Calculated properties

Mn$_2$NiTe$_4$ (P2$_1$/c, No. 14) by r²SCAN+rVV10 → G-modulus 15 GPa, E-modulus 36 GPa
Ni6Fe2O9 (P-31m) by r²SCAN+U → G-modulus 95 GPa, E-modulus 244 GPa
Fe$_4$Mn$_4$Ti$_3$Zr (P$\bar{4}$m2, No. 115) by r²SCAN → G-modulus 79 GPa, E-modulus 194 GPa
Co$_4$MnSi$_3$ (P4/mmm, No. 123) by r²SCAN → G-modulus 122 GPa, E-modulus 313 GPa
AlFe$_2$B$_2$ (Cmmm, No. 65) by GGA-PBEsol → G-modulus 132 GPa, E-modulus 328 GPa [observed: shear modulus = 107.7 GPa (298 K, mechanical resonance), Young's modulus = 264.5 GPa (298 K, mechanical resonance)]
RhCo$_2$Si (F$\bar{4}$3m, No. 216) by r²SCAN → G-modulus 69 GPa, E-modulus 188 GPa
MgTe (Cmc2$_1$, No. 36) by r²SCAN+rVV10 → G-modulus 14 GPa, E-modulus 38 GPa
V$_3$Al$_4$MgB$_4$O$_{16}$ (P2$_1$/m, No. 11) by r²SCAN+U → G-modulus 117 GPa, E-modulus 290 GPa
AlFeCuLiO$_4$ (P3m1, No. 156) by r²SCAN+U → G-modulus 72 GPa, E-modulus 186 GPa
PtCuLa$_4$Ba$_2$O$_{10}$ (Cmmm, No. 65) by r²SCAN+U → G-modulus 53 GPa, E-modulus 140 GPa
RuNa$_5$O$_4$ (C2/m, No. 12) by r²SCAN → G-modulus 28 GPa, E-modulus 73 GPa
Sr2TiReO6 (Fm-3m) by r²SCAN+U → G-modulus 105 GPa, E-modulus 266 GPa
La2Pd12Si7 (P-3) by r²SCAN → G-modulus 57 GPa, E-modulus 152 GPa
LaF$_3$ (P6$_3$/m, No. 176) by r²SCAN → G-modulus 22 GPa, E-modulus 59 GPa [observed: LaF3 (P-3c1): shear modulus = 46 GPa, Young's modulus = 120 GPa]
Mg$_3$LiNaS$_4$ (P3m1, No. 156) by r²SCAN+rVV10 → G-modulus 24 GPa, E-modulus 62 GPa
Mg2HfCrC2N2 (P63/mmc) by r²SCAN → G-modulus 96 GPa, E-modulus 244 GPa
PtIr$_2$Zr (P4/mmm, No. 123) by r²SCAN → G-modulus 164 GPa, E-modulus 411 GPa
CrTi3Se6S2 (R-3m) by r²SCAN+rVV10 → G-modulus 20 GPa, E-modulus 54 GPa
K$_2$SiC$_{23}$NPF$_{12}$ (P1, No. 1) by r²SCAN+rVV10 → G-modulus 55 GPa
RuScAs (P$\bar{6}$2m, No. 189) by r²SCAN → G-modulus 89 GPa, E-modulus 228 GPa
V$_2$B$_2$O$_5$ (P2$_1$/c, No. 14) by r²SCAN+U → G-modulus 49 GPa, E-modulus 131 GPa
RuInMg$_2$O$_6$ (R3, No. 146) by r²SCAN → G-modulus 82 GPa, E-modulus 213 GPa
CaNb3O6 (Immm) by r²SCAN → G-modulus 95 GPa, E-modulus 244 GPa
C14 CeOs2 (P63/mmc) by r²SCAN → G-modulus 26 GPa, E-modulus 75 GPa
Zn$_5$Pt$_4$Co (P4/m, No. 83) by r²SCAN → G-modulus 63.6 GPa, E-modulus 171 GPa
1T'-TaTe$_2$ (C2/m, No. 12) by r²SCAN+rVV10 → G-modulus 26 GPa, E-modulus 65 GPa
Cu$_2$PdLa (Pmma, No. 51) by r²SCAN+rVV10 → G-modulus 25 GPa, E-modulus 70 GPa
Al$_8$RuFe$_3$ (P4$_2$/mnm, No. 136) by r²SCAN → G-modulus 122.6 GPa, E-modulus 283 GPa
VMg$_4$O$_5$ (I4/mmm, No. 139) by r²SCAN+U → G-modulus 129 GPa, E-modulus 310 GPa
AlMn$_9$Nb$_3$Sc$_2$ (Imma, No. 74) by GGA-PBEsol → G-modulus 68 GPa, E-modulus 183 GPa
Ni$_2$P$_2$O$_7$ (P$\bar{3}$1m, No. 162) by r²SCAN+U → G-modulus 62.3 GPa
ZrTiCr2SnGe (Pmc21) by r²SCAN → G-modulus 52 GPa, E-modulus 134 GPa